Computed values

ZrTiAg (space group I4mm), -2% uniaxial strain parallel to [100]; HSE06; lowest zone-center optical phonon frequency (negative if imaginary) 121.9 cm⁻¹
HgCd2SSe2 (space group P3m1); PET-MAD-S 1.6 (machine-learned potential); lowest zone-center optical phonon frequency (negative if imaginary) 22.34 cm⁻¹
Cu3V2O8 (space group P-1); HSE06; lattice parameter a 5.104 Å; b lattice parameter 5.750 Å; length of lattice vector c 6.482 Å; crystal density 4.215 g/cm³; avg. NN distance r_NN 1.747 Å [experiment: a = 5.185, b = 5.345, c = 6.51 Å (triclinic, powder XRD, on the paper's own axes), density 4.5 g/cm³ (mcbirneyite, calculated from X-ray cell)]
WTiSiC3 (space group P3m1); HISS; density of states within about 0.2 eV of the Fermi energy 0.264 states/eV per atom
La3YIn4O12 (space group Pm); PBEsol; volume per atom 14 Å3/atom
elpasolite-type NaK2GaF6 (space group Fm-3m); PBEsol; volume per atom 14 Å3/atom
TaPdGeSi (space group Pmn21); vdW-DF-C09 (remark: doubtful: it includes the strain energy of another functional's geometry); ΔE_f -0.2 eV atom⁻¹
MgLaNiSi2 (space group I-4m2), keeping the MgLaPdSi2 lattice; PBEsol; electrical resistivity at 300 K 20 micro-ohm cm
Lu3Pd6Ag2Au (space group C2/m); HSE06; volume per atom 17 Å3/atom
Sr6GeO8 (space group Fm-3m); AM05 (remark: doubtful: it includes the strain energy of another functional's geometry); ΔE_f -2.5 eV atom⁻¹
Sr4ZnCuO6 (space group C2/m); HSE06; theoretical band gap 2.5 eV
SnPbGe2Te6 (space group P312), biaxially strained by +1% in the (0001) plane; HSE12s+SOC; density of states within about 0.2 eV of the Fermi energy 0.219 states/eV per atom
Zn3Se2Te (space group P3m1); r2SCAN; volume per atom 25 Å3/atom
SrRh2B2N (space group I4/mmm); HSE06; lowest zone-center optical phonon frequency (negative if imaginary) 125.8 cm⁻¹
Ta4W2Mo3 (space group P-3m1); r2SCAN; ΔE_f -0.2 eV atom⁻¹
SrCaAuAs (space group F-43m), keeping the SrCaAuSb lattice; N12-SX; theoretical lowest direct band-gap energy E_dir 0.531 eV